ordered Sc$_{0.25}$In$_{0.25}$Al$_{0.5}$N in I-4, #82, under uniaxial strain of +1.2% in the [001] direction by r2SCAN => theoretical minimum vertical band gap 3.247 eV
YNbCoAu in Amm2, #38, under uniaxial strain of +0.75% in the [001] direction by r2SCAN => atomic volume 18.8 Å^3/atom
CsTlIBr in P4/mmm, #123 by PBE+rVV10L (remark: doubtful: it includes the strain energy of another functional's geometry) => ΔE$_f$ -1.30 eV/atom
In$_3$PSb$_2$ in Imm2, #44, under uniaxial strain of -0.75% in the [100] direction by PBEsol => atomic volume 31.2 Å^3/atom
magnesium nickel iron oxide MgNiFe4O8 in R3m, no. 160 by LDA+U => theoretical energy gap 1.20 eV [experiment: MgNiFe4O8 (alloy, Fd-3m): band gap 1.85 eV (nanostructure, diffuse reflectance)]
RuCuAl$_{12}$ in Amm2, #38 by PBEsol => density of electronic states g(E) within roughly 0.4 eV on either side of the Fermi level 0.416 states/eV per atom
ordered TiSi$_{0.75}$Ge$_{0.25}$ in P2/m, #10 by PBEsol => atomic volume 14.7 Å^3/atom
Ga$_2$AlAs$_2$Sb in I-4m2, #119 by PBEsol => atomic volume 24.7 Å^3/atom
ScGaAl2N4 in Pm, +1.6% biaxial strain in the (001) plane, other dimensions held by PBE => mean nearest-neighbour distance 1.949 Å, shortest Sc–X distance (X in the first shell) 2.049 Å, maximum distance from Sc to its first-shell neighbors 2.170 Å
ordered In$_{0.6}$Ga$_{0.4}$Sb in R3m, #160, (0001) biaxial strain, ε = -1.5% by MACE-MPA-0 (machine-learned potential) => E$_{strain}$ 4.418 meV/atom, avg. in-plane stress (+ = tension) -1.426 GPa
SnGeGaSb3Se8 in Pm by LDA => density of electronic states g(E) within roughly 0.4 eV on either side of the Fermi level 0.281 states/eV per atom
ordered Hf$_{0.5}$Ti$_{0.5}$Si in Pmc2$_1$, #26, (001) biaxial strain, ε = +4.5% by LDA => density of electronic states g(E) within roughly 0.4 eV on either side of the Fermi level 0.368 states/eV per atom, E$_{strain}$ 52.60 meV/atom, avg. in-plane stress (+ = tension) 11.52 GPa